Calculated properties

Within r²SCAN+U, monoclinic BiNi<sub>2</sub>BP<sub>2</sub>O<sub>10</sub> (P2<sub>1</sub>/m) is found to have a total magnetic moment per atom of 0.00 μ_B/atom.
monoclinic HgTi<sub>8</sub>Sn<sub>15</sub>O<sub>32</sub> (Cm) was studied in r²SCANh, where its total magnetic moment per atom equals 0.00 μ_B/atom.
Hf2TiC2 (C2/m) was studied in r²SCAN, where its elongation ratio of the Wulff shape equals 1.09, its flatness of the Wulff polyhedron equals 1.02, its Wulff area fraction of the main facet family equals 35 %, its surface energy weighted by Wulff facet area fractions equals 2.01 J m-2, its formation energy of a 5 nm nanoparticle equals -0.620 eV atom⁻¹ and its sphericity of the equilibrium crystal shape equals 0.84.
Pb3TiO5 (Pnma) was studied in HSE06, where its theoretical energy gap equals 2.88 eV.
tetragonal Y<sub>2</sub>SiS(001) surface (I4<sub>1</sub>/amd) was studied in r²SCAN, where its vacuum work function equals 3.80 eV.
Within r²SCAN, orthorhombic Ti<sub>3</sub>O<sub>5</sub> (Cmcm) is found to have an incompressibility of 195 GPa.
alpha-B<sub>2</sub>O<sub>3</sub> (P3<sub>1</sub>21) was studied in the study of doping limits (r²SCAN, against HSE06's band edges), where its n-type Fermi-level pinning position below the conduction band edge equals 1.58 eV and its p-type pinning energy relative to the VBM equals 1.02 eV.
Within HSE06, orthorhombic perovskite NaTaO<sub>3</sub> (Pnma) is found to have an E<sub>f</sub> of -2.74 eV atom⁻¹. Experiment gives it a formation enthalpy of -1378 kJ/mol (orthorhombic perovskite, powder, 298 K, oxide melt solution calorimetry with thermochemical cycle).
hexagonal Zn<sub>2</sub>InGaO<sub>5</sub> (P6<sub>3</sub>/mmc) was studied in r²SCAN, where its E<sub>f</sub> equals -1.83 eV atom⁻¹.
Within r²SCAN, the (110) surface of La4Ge7 (C2221) is found to have an E<sub>surf</sub> of 0.71 J m-2.
Within r²SCAN, monoclinic Pb<sub>5</sub>Zr<sub>4</sub>TiO<sub>15</sub> (Cm) is found to have a mean atomic volume of 14.4 A^3/atom.
Within HSE06, CsGeIO6 (P312) is found to have an E<sub>f</sub> of -1.02 eV atom⁻¹.
ErIrIn (P-62m) was studied in r²SCAN (remark: 4f moments left out), where its total magnetic moment per atom equals 0.00 μ_B/atom.
K2HgGeTe4 (I-42m) was studied in r²SCAN, where its total magnetic moment per atom equals 0.00 μ_B/atom.
hexagonal SrPt<sub>3</sub>Cu<sub>2</sub> (P6/mmm) was studied in r²SCAN, where its average energy of a set of vacancies equals 1.53 eV.
CdInSbTe (Pmn21) was studied in HSE06, where its theoretical minimum direct band gap equals 0.86 eV.